Q: What does DFT (PBE) give for Ruddlesden-Popper Ba2ZrO4 (space group I4/mmm)?
A: The incompressibility is 106 GPa.

Q: What does DFT (PBEsol) give for SrZrSb2 (space group R-3m)?
A: The ΔH_f is -0.8 eV per atom.

Q: What does PBE+U give for LiO15Sr5V4 (space group #166)?
A: The ΔH_f is -2.9 eV per atom.

Task: estimate the DFT (PBEsol) result for Bi2Pt (space group #164) (input structure in space group P-3m1).
Answer: volume per atom 26 Å3/atom
Experiment gives Bi2Pt (Pa-3) a volume of 25.08 Å³/atom (diffraction).

Task: estimate the DFT (PBEsol) result for AlCo (space group Pm-3m) (on the lattice of SiCo).
Answer: largest on-site spin moment 0.000 μB, Poisson's ratio ν_H in the Hill approximation 0.251, longitudinal sound velocity v_l (polycrystalline) 8.338 km/s, isotropic aggregate V_S 4.809 km/s and Debye temperature derived from elastic moduli 727.6 K
In experiments on unstrained AlCo (Pm-3m), the Debye temperature is 630 K (calorimetric, adiabatic low-temperature calorimetry).

Q: What does WC give for α-TiNBr (space group Pmmn) (+1.5% biaxial strain in the (001) plane)?
A: The computed band gap is 0.5 eV.

Task: estimate the DFT (PBEsol) result for Al12NbTa2W (space group #47).
Answer: computed band gap 0.0 eV

Task: estimate the DFT (PBE) result for Br8FNTl12 (space group #83) ([001]–[100] shear strain: +4.5%).
Answer: mean nearest-neighbour distance 2.935 Å, minimum distance from Br to its nearest neighbors 3.245 Å and longest Br–neighbour distance in the first coordination sphere 3.567 Å

Task: estimate the DFT (PBEsol) result for CHfOTi (space group #160) (using the TiHfCN cell parameters).
Answer: basal-plane ρλ 8.145 10⁻¹⁶ Ω m² and c-axis resistivity–mean free path product 21.87 10⁻¹⁶ Ω m²

Q: What does DFT (PBEsol) give for AgAu4 (space group #12) (+1.5% uniaxial strain parallel to [010])?
A: The a is 9.518 Å, the b-axis length is 2.930 Å, the c is 7.018 Å, the density ρ is 17.56 g/cm^3, the mean nearest-neighbour distance is 2.858 Å and the minimum distance from Au to its nearest neighbors is 2.855 Å.

Task: estimate the DFT (PBEsol) result for ordered Cs0.5K0.5GeCl3 (space group #123) (pressure: 6 GPa).
Answer: volume per atom 24 Å3/atom

Task: estimate the PBE+D3(BJ) result for ordered WS0.25Se1.75 (space group #6) ([010]–[001] shear strain: +1.2%).
Answer: mean nearest-neighbour distance 2.503 Å, minimum distance from Se to its nearest neighbors 2.531 Å and longest Se–neighbour distance in the first coordination sphere 2.543 Å